Computed values

| compound | symmetry | system | measured | theory | remark | result |
|---|---|---|---|---|---|---|
| monoclinic lanthanum diantimonide | P2$_1$/c, no. 14 | - | LaSb2 (Cmce): formation enthalpy = -276 kJ/mol (300 K, direct-reaction isoperibol calorimetry) | SevenNet-0 (machine-learned potential) | doubtful | formation energy -0.90 eV per atom |
| trigonal GaSiO$_3$ | P$\bar{3}$1m, no. 162 | - | - | PBEsol | - | formation energy -2.35 eV per atom |
| orthorhombic CoIr | Fddd, no. 70 | - | - | HSE06 | - | net magnetization 1.04 μB/atom |
| Mg2V2O7 | C2/m | - | - | PBEsol0 | - | theoretical minimum direct band gap 4.927 eV |
| BeCu2Cl4 | I-42m | at 16 GPa | - | r2SCAN | - | volume per atom 15.4 A^3/atom |
| trigonal Ga$_2$TeS | P$\bar{3}$m1, no. 164 | [1$\bar{1}$00]–[0001] shear strain: +4.5% | - | HSE06+D3 | - | theoretical bandgap energy 1.50 eV |
| tetragonal CdLi$_2$SiSe$_4$ | I$\bar{4}$, no. 82 | - | - | r2SCAN | - | volume per atom 24.3 A^3/atom |
| rhombohedral GaCo$_2$La | R$\bar{3}$m, no. 166 | - | - | HSE06 | - | formation energy -0.32 eV per atom |
| trigonal Pt$_2$SiGe$_3$ | P3m1, no. 156 | with the lattice vectors of Sn$_2$SiGe$_3$ | - | HSE06 | doubtful: a control may not isolate what it is meant to, or may not be quite as described | D(E) averaged from about 0.2 eV below to about 0.2 eV above E$_F$ 0.307 states/eV per atom |
| rhombohedral Sn$_9$Si | R3m, no. 160 | (0001) in-plane biaxial strain of +3% | - | LDA | - | D(E) averaged from about 0.2 eV below to about 0.2 eV above E$_F$ 0.099 states/eV per atom; E$_{strained}$ − E$_{unstrained}$ 16.95 meV atom⁻¹; average in-plane stress (σ$_{xx}$ + σ$_{yy}$)/2 (tensile > 0) 2.601 GPa |
| Cu3Au-type SnNi$_3$ | - | - | SnNi3 (P63/mmc): formation enthalpy = -97.3 kJ/mol (298 K) | SevenNet-0 (machine-learned potential) | - | formation energy -0.20 eV per atom |
| trigonal MoNbSeTe$_3$ | P3m1, no. 156 | (0001) in-plane biaxial strain of -1.5% | - | r2SCAN+rVV10 | without LO-TO splitting | highest optical phonon frequency at Γ 291 1/cm |